formula  space group  case  method  remark  computed energy gap [eV]  lab value
Li4Y3Ge4  Immm, no. 71  cell parameters taken from Y3Cu4Ge4  vdW-DF2  -  0.0  -
Cd2HgTe3  Imm2, no. 44  -  DFT (LDA)  doubtful: the gap is so narrow that the bands may be crossed or inverted  0.0  -
Ni4Pt  I4/mmm, no. 139  FM state  v2-sregTM  -  0.0  -
hexagonal lanthanum(III) oxide  P-3m1, no. 164  -  PBE0@PBE  -  6.5  band gap = 5.5 eV (optical edge)
ReTa4Te10  Cm, no. 8  biaxially strained by +2% in the (001) plane  DFT-r2SCAN  -  0.0  -
Ag2KRbCl6  P-1, no. 2  pressurized to 8 GPa  DFT-r2SCAN  -  0.0  -
MoNb3N2  P3m1, no. 156  -  DFT-HSE06  -  0.0  -
C9H8BrNO  P-1, no. 2  -  rVV10  -  2.7  -
NiZr2SbP  P6_3/mmc, no. 194  -  PBEsol+DMFT  -  0.0  -
NbSn2Al3Ca3O14  P321, no. 150  -  DFT-HSE06  -  4.9  -
ordered GaTe0.5Se0.5  P-6m2, no. 187  0% unlike-species pairs, P-6m2 ordering  r2SCANh  -  1.3  GaTe0.5Se0.5 (alloy, monoclinic, C2/m): band gap = 1.8 eV (nanostructure, photoluminescence)
BiIn4Au5  P3m1, no. 156  -  vdW-DF-C09  -  0.0  -